Compound; Symmetry; Case; Theory; Remark; Result; expt.
VTa2C3; #71; (0 0 1) face, 4.6 Å film; PBE; doubtful: it includes the strain energy of another functional's geometry; surface energy 3.48 J/m2; -
galena (lead sulfide); -; (0 0 1) face, 14.7 Å film; revPBE; -; electron affinity 3.33 eV; PbS (Fm-3m): electron affinity = 4.6 eV (300 K)
Ba3Al2Si2; Immm; Ge substituting for Si, 25% Ge; RPBE; -; density of states within about 0.4 eV of the Fermi level 0.489 states/eV per atom; -
rock-salt barium selenide; -; (0 0 1) face, 16.4 Å film; WC; doubtful: it includes the strain energy of another functional's geometry; surface energy 0.32 J/m2; -
In3Sc4N7; #12; Sn(In) (site 1 of 2), 1 in 6; r2SCAN; -; "lattice constant a 10.21 Å; lattice constant b 4.565 Å; lattice constant c 7.212 Å; mean distance from the doped site to its 6 nearest neighbours 2.232 Å; change in volume per atom -0.331 %"; -
In2RuLi; #225; V(Ru)×, 32-atom cell; LDA; -; density of states within about 0.4 eV of the Fermi level 0.444 states/eV per atom; -
tetragonal strontium carbide; -; La(Sr), 1 in 8; r2SCAN; doubtful: the moment doesn't fit the electron count, so bands are partly filled on this k-mesh; "net spin moment of the cell 0.554 μB; largest spin moment on one atom 0.034 μB"; -
NbWS4; P-6m2; Sc substituting for Nb, 1 in 4; r2SCAN; doubtful: the average over energy may be far from the value at the Fermi level itself, and can even change the other way; density of states within about 0.4 eV of the Fermi level 0.231 states/eV per atom; -
Ga3AsSb2; P3m1; neutral Ga interstitial, 24-atom cell, from the pure elements; PBEsol; doubtful: it includes the strain energy of another functional's geometry; formation energy 1.38 eV; -
VTaO5; #31; -; r2SCAN; -; volume 12.9 Å³/atom; VTaO5 (Pnma): volume = 16.19 Å³/atom (diffraction)
CdB2ZrO6; #148; Si(B), 1 in 8; PBE; -; "lattice constant a 5.017 Å; lattice constant c 15.89 Å; mean distance from the doped site to its 3 nearest neighbours 1.648 Å; change in volume per atom 1.759 %"; -
ordered SnS0.4Se0.6; #166; (11-20) face, 8.4 Å film; SevenNet-0 (machine-learned potential); -; surface energy 0.12 J/m2; -
Ti5ZrN6; #12; -; MACE-MPA-0 (machine-learned potential); -; volume 10.1 Å³/atom; -
W2Ta2CN3; #156; (11-20) face, 5.8 Å film; PBEsol; -; work function 4.61 eV; -
ordered NiGe0.5Si0.5; -; (010)-cut slab, about 12 Å thick (on the ordered crystal's own axes); r2SCAN; -; computed band gap 0.00 eV; -
CoMo2S4; #12; -; PBEsol; -; density of states within about 0.2 eV of the Fermi level 0.518 states/eV per atom; -
Ga2InP3; #36; (1 1 0) face, 7.7 Å film; LDA; doubtful: it includes the strain energy of another functional's geometry; surface energy 0.78 J/m2; -
In4Ni; #68; -; PET-OMat-S (machine-learned potential); -; lowest optical phonon at the zone centre (negative if imaginary) 20.54 cm⁻¹; -
ordered Mg0.5Zn0.5O; #123; under -1.5% of biaxial strain in the (001) plane; r2SCAN0; -; "computed widest gap near the Fermi level 4.849 eV; computed gap between filled and empty levels 4.849 eV"; Mg0.5Zn0.5O (alloy): band gap = 4.5 eV (film)
ZrO2 (zirconia); #137; (1 0 0) face, 7.2 Å film; PBE; -; electron affinity 2.67 eV; ZrO2 (phase not stated): electron affinity = 2.4 eV
SnPbSTe; #160; Ag(Sn), 1 in 7; PBEsol; -; "lattice constant a 4.288 Å; lattice constant c 20.79 Å; mean distance from the doped site to its 6 nearest neighbours 2.904 Å; change in volume per atom -2.215 %"; -
PdSr2O3; #71; (0 0 1) face, 12.7 Å film; r2SCAN; -; surface energy 0.73 J/m2; -
ordered In0.5GaAl0.5S3; #146; Li(i)×, 30-atom cell, from the pure elements; PBE; doubtful: it includes the strain energy of another functional's geometry; formation energy -0.76 eV; -
AlSb; I-4m2; (100) surface, 10.9 Å film; r2SCAN; -; density of states within about 0.2 eV of the Fermi level 0.406 states/eV per atom; -
rutile vanadium dioxide; #136; (0 0 1) face, 6.8 Å film; PET-MAD-S 1.6 (machine-learned potential); -; surface energy 1.36 J/m2; -
Al2NP; #156; (11-20) face, 10.5 Å film; r2SCAN; -; ionization potential 5.17 eV; -
wurtzite magnesium telluride; -; (11-20) face, 9.2 Å film; r2SCAN; -; ionization potential 6.22 eV; -
Cu2SnBi; P-6m2; (11-20) surface, 8.5 Å film; PBEsol; -; work function 4.48 eV; -
ordered Ge0.2Si0.8; #12; B(Si) (site 2 of 4), 1 in 24; r2SCAN; -; "computed widest gap near the Fermi level 0.642 eV; computed gap between filled and empty levels 0.000 eV"; Ge0.2Si0.8 (alloy, amorphous): optical gap = 1.62 eV (film, hydrogenated (a-Si1-xGex:H), glow discharge)
BVS4; #82; -; r2SCAN; doubtful: it includes the strain energy of another functional's geometry; formation energy -0.53 eV/atom; -
MoTiN2; #156; vanadium incorporated on the molybdenum sublattice (site 2 of 2), 1 in 8; r2SCAN; -; "lattice constant a 2.868 Å; lattice constant c 11.01 Å; mean distance from the doped site to its 6 nearest neighbours 2.155 Å; change in volume per atom -0.750 %"; -
SnHfTe2S2; #10; -; HSE06; -; computed band gap 0.00 eV; -